Computed values

Formula; Symmetry; System; Method; Remark; Result; lab value
scheelite SrWO4; I41/a; at 8 GPa; DFT-PBE; -; "lattice constant a 5.336 Å; lattice constant c 11.60 Å; density 6.744 g/cm³; mean distance to the nearest neighbour 1.911 Å; shortest distance from W to its first shell of neighbours 1.791 Å; longest distance from W to its first shell of neighbours 1.791 Å"; "SrWO4 (scheelite, I41/a) at ambient pressure: density 6.354 g/cm³; SrWO4 (tetragonal, I41/a) at ambient pressure: a = 5.4, c = 11.9 Å"
monoclinic ordered Ge0.5Si0.5O2; No. 14; -0.5% strain applied along the [100] axis; DFT-PBE; -; "lattice constant a 5.131 Å; lattice constant b 4.365 Å; lattice constant c 5.149 Å; density 5.197 g/cm³; mean distance to the nearest neighbour 1.794 Å; shortest distance from O to its first shell of neighbours 1.764 Å"; -
tetragonal ScGe2NbO8; No. 82; +2% strain applied along the [001] axis; DFT-PBEsol; -; "lattice constant a 4.773 Å; lattice constant c 10.62 Å; density 5.643 g/cm³; mean distance to the nearest neighbour 1.830 Å; shortest distance from Nb to its first shell of neighbours 2.011 Å; longest distance from Nb to its first shell of neighbours 2.232 Å"; -
monoclinic Ge6SeTe5; No. 8; under biaxial strain of +2% in the (001) plane; DFT (r2SCAN); -; "lattice constant a 7.892 Å; lattice constant b 4.234 Å; lattice constant c 20.09 Å; density 5.710 g/cm³; mean distance to the nearest neighbour 2.744 Å; shortest distance from Ge to its first shell of neighbours 2.572 Å"; -
trigonal AuSbSe2; No. 156; -; DFT-PBE; -; "lattice constant a 4.713 Å; lattice constant c 6.313 Å; density 6.519 g/cm³; mean distance to the nearest neighbour 2.600 Å"; -
KLaTi2O6; I-42m; -; DFT-PBEsol; -; "lattice constant a 5.466 Å; lattice constant c 7.851 Å; density 5.234 g/cm³; mean distance to the nearest neighbour 2.079 Å; shortest distance from O to its first shell of neighbours 1.955 Å; longest distance from O to its first shell of neighbours 1.963 Å"; -
MnFePtNi9; P3m1; -0.8% biaxial strain in the (0001) plane; DFT-PBEsol; -; "lattice constant a 4.964 Å; lattice constant c 6.160 Å; density 10.54 g/cm³; mean distance to the nearest neighbour 2.458 Å; shortest distance from Ni to its first shell of neighbours 2.438 Å; longest distance from Ni to its first shell of neighbours 2.545 Å"; -
sinoite (Si2N2O); -; under biaxial strain of -2% in the (010) plane; DFT-PBEsol; -; "lattice constant a 8.743 Å; lattice constant b 5.564 Å; lattice constant c 4.768 Å; density 2.869 g/cm³; mean distance to the nearest neighbour 1.659 Å; shortest distance from Si to its first shell of neighbours 1.624 Å"; "Si2N2O (Cmc21): a = 8.843, b = 5.473, c = 4.835 Å (diffraction, on the paper's own axes); unstrained Si2N2O (sinoite, Cmc21): density 2.84 g/cm³"
thortveitite-type In2Si2O7; -; under biaxial strain of -1% in the (001) plane; DFT-PBEsol; -; "lattice constant a 6.567 Å; lattice constant b 8.572 Å; lattice constant c 4.776 Å; density 5.027 g/cm³; mean distance to the nearest neighbour 1.721 Å; shortest distance from Si to its first shell of neighbours 1.617 Å"; "In2Si2O7 (C2/m): a = 6.626, b = 8.604, c = 4.707 Å (single crystal, 300 K, single-crystal X-ray diffraction, on the paper's own axes); unstrained In2Si2O7 (C2/m): density 5112 kg/m³, or 5.112 g/cm³"
orthorhombic ScTaB2; No. 31; under biaxial strain of -0.75% in the (010) plane; DFT-PBEsol; -; "lattice constant a 3.112 Å; lattice constant b 6.457 Å; lattice constant c 4.668 Å; density 8.765 g/cm³; mean distance to the nearest neighbour 2.133 Å; shortest distance from Ta to its first shell of neighbours 2.379 Å"; -
trigonal ordered Hg0.5Zn0.5S; No. 156; under biaxial strain of +1.6% in the (0001) plane; DFT (LDA); -; "lattice constant a 3.974 Å; lattice constant c 25.74 Å; density 6.230 g/cm³; mean distance to the nearest neighbour 2.374 Å; shortest distance from Hg to its first shell of neighbours 2.486 Å; longest distance from Hg to its first shell of neighbours 2.506 Å"; -
monoclinic Cd2MnTe3; No. 8; +1% strain applied along the [010] axis; DFT-PBEsol; -; "lattice constant a 7.734 Å; lattice constant b 4.572 Å; lattice constant c 10.97 Å; density 5.675 g/cm³; mean distance to the nearest neighbour 2.732 Å; shortest distance from Cd to its first shell of neighbours 2.785 Å"; -
monoclinic Sr2VAs2O9; No. 9; -; PBE+U; -; "lattice constant a 7.625 Å; lattice constant b 16.55 Å; lattice constant c 7.009 Å; β of the conventional cell 120.5 °"; -
rhombohedral AlBN2; No. 155; -; rev-vdW-DF2; -; "lattice constant a 4.866 Å; lattice constant c 19.42 Å; density 2.469 g/cm³; mean distance to the nearest neighbour 1.556 Å"; -
monoclinic Mo5Ag; No. 10; +2% strain applied along the [001] axis; DFT-PBE; -; "lattice constant a 2.696 Å; lattice constant b 4.445 Å; lattice constant c 8.119 Å; density 10.04 g/cm³; mean distance to the nearest neighbour 2.696 Å; shortest distance from Ag to its first shell of neighbours 2.696 Å"; -
monoclinic InGaO3; No. 12; under biaxial strain of -0.8% in the (001) plane; DFT-PBEsol; -; "lattice constant a 12.90 Å; lattice constant b 3.207 Å; lattice constant c 6.053 Å; density 6.301 g/cm³; mean distance to the nearest neighbour 1.900 Å; shortest distance from In to its first shell of neighbours 2.108 Å"; -
trigonal Ti4Al2CN; No. 164; -0.5% strain applied along the [1-100] axis; DFT-PBEsol; -; "lattice constant a 2.994 Å; lattice constant c 13.58 Å; density 4.264 g/cm³; mean distance to the nearest neighbour 2.260 Å; shortest distance from Ti to its first shell of neighbours 2.066 Å; longest distance from Ti to its first shell of neighbours 2.081 Å"; unstrained Ti2AlC0.5N0.5 (alloy, hexagonal, P63/mmc): density 4.2 g/cm³ (polycrystal, experimental density)
wurtzite AlN; P63mc; -; DFT-PBEsol; -; "lattice constant a 3.114 Å; lattice constant c 4.984 Å; density 3.253 g/cm³; mean distance to the nearest neighbour 1.891 Å; shortest distance from Al to another atom 1.891 Å"; a = 3.112 Å (wurtzite, 300 K), density 3.3 g/cm³ (ceramic, 99% purity)
orthorhombic TiNb5N6; No. 65; -; DFT-PBE; -; "lattice constant a 4.369 Å; lattice constant b 13.17 Å; lattice constant c 4.403 Å; density 7.821 g/cm³; mean distance to the nearest neighbour 2.168 Å"; -
MoO3; -; nanosheet; DFT (r2SCAN); -; "lattice constant a 3.673 Å; height between the outermost atoms 6.289 Å; shortest distance from O to its first shell of neighbours 1.670 Å; longest distance from O to its first shell of neighbours 1.937 Å"; -
monoclinic SnGeS2Te2; No. 6; at 3 gigapascals; PBE+D3(BJ); doubtful; "lattice constant a 6.012 Å; lattice constant b 3.628 Å; lattice constant c 6.259 Å; mean distance to the nearest neighbour 2.623 Å; shortest distance from S to its first shell of neighbours 2.398 Å"; -
MnSnN2; P3m1; +1.5% biaxial strain in the (0001) plane; rev-vdW-DF2; -; "lattice constant a 3.197 Å; lattice constant c 6.819 Å; density 5.548 g/cm³; mean distance to the nearest neighbour 1.942 Å; shortest distance from N to its first shell of neighbours 1.837 Å; longest distance from N to its first shell of neighbours 1.892 Å"; -
SrAgSF; P4/nmm; -2.4% uniaxial strain along [001]; DFT-PBEsol; -; "lattice constant a 4.070 Å; lattice constant c 8.700 Å; density 5.681 g/cm³; mean distance to the nearest neighbour 2.547 Å; shortest distance from F to its first shell of neighbours 2.460 Å; longest distance from F to its first shell of neighbours 2.460 Å"; unstrained SrAgSF (P4/nmm): a = 4.059 Å
tetragonal CdFeO2; No. 123; at 1.5 gigapascals; DFT-PBEsol; -; "lattice constant a 3.838 Å; density 7.344 g/cm³; mean distance to the nearest neighbour 2.054 Å; shortest distance from Fe to its first shell of neighbours 1.919 Å; longest distance from Fe to its first shell of neighbours 1.919 Å; change in volume -1.092 %"; -
orthorhombic NbW3C2N2; No. 25; -; DFT (r2SCAN); -; "lattice constant a 2.927 Å; lattice constant b 5.687 Å; lattice constant c 5.054 Å; density 13.75 g/cm³; mean distance to the nearest neighbour 2.180 Å; shortest distance from C to its first shell of neighbours 2.150 Å"; -
WO3; P4/nmm; -1.5% biaxial strain in the (110) plane; DFT-PBE; -; "lattice constant a 5.332 Å; lattice constant c 3.924 Å; density 6.902 g/cm³; mean distance to the nearest neighbour 1.836 Å; shortest distance from O to its first shell of neighbours 1.771 Å; longest distance from O to its first shell of neighbours 1.918 Å"; "unstrained WO3 (P21/c): density 7.16 g/cm³; unstrained WO3 (P4/nmm): a = 5.303, c = 3.935 Å (diffraction)"
cubic PbMgFeH6; No. 216; -; DFT-PBEsol; -; "lattice constant a 6.894 Å; density 5.947 g/cm³; mean distance to the nearest neighbour 1.779 Å; shortest distance from H to its first shell of neighbours 1.590 Å; longest distance from H to its first shell of neighbours 1.590 Å"; -
rhombohedral LiZn; No. 166; at 6 gigapascals; DFT-PBEsol; -; "lattice constant a 2.607 Å; lattice constant c 13.12 Å; density 4.667 g/cm³; mean distance to the nearest neighbour 2.607 Å; shortest distance from Zn to its first shell of neighbours 2.607 Å; longest distance from Zn to its first shell of neighbours 2.654 Å"; -
tetragonal Cu3Al3N2F6; No. 115; at 2 gigapascals; DFT-PBE; -; "lattice constant a 3.927 Å; lattice constant c 9.654 Å; density 4.614 g/cm³; mean distance to the nearest neighbour 1.955 Å; shortest distance from Cu to its first shell of neighbours 2.117 Å; longest distance from Cu to its first shell of neighbours 2.182 Å"; -
monoclinic YLuSi2O7; No. 5; -; DFT (r2SCAN); -; "lattice constant a 6.829 Å; lattice constant b 8.915 Å; lattice constant c 4.733 Å; density 5.089 g/cm³; mean distance to the nearest neighbour 1.737 Å; β of the conventional cell 101.9 °"; -
tetragonal CuAsTe2; No. 115; -; DFT-PBEsol; -; "lattice constant a 4.659 Å; lattice constant c 5.102 Å; density 5.903 g/cm³; mean distance to the nearest neighbour 2.620 Å"; -
tetragonal HfMoO5; No. 107; at 5 gigapascals; DFT-PBEsol; -; "lattice constant a 5.233 Å; lattice constant c 9.380 Å; density 4.583 g/cm³; mean distance to the nearest neighbour 1.835 Å; shortest distance from Hf to its first shell of neighbours 1.944 Å; longest distance from Hf to its first shell of neighbours 1.990 Å"; -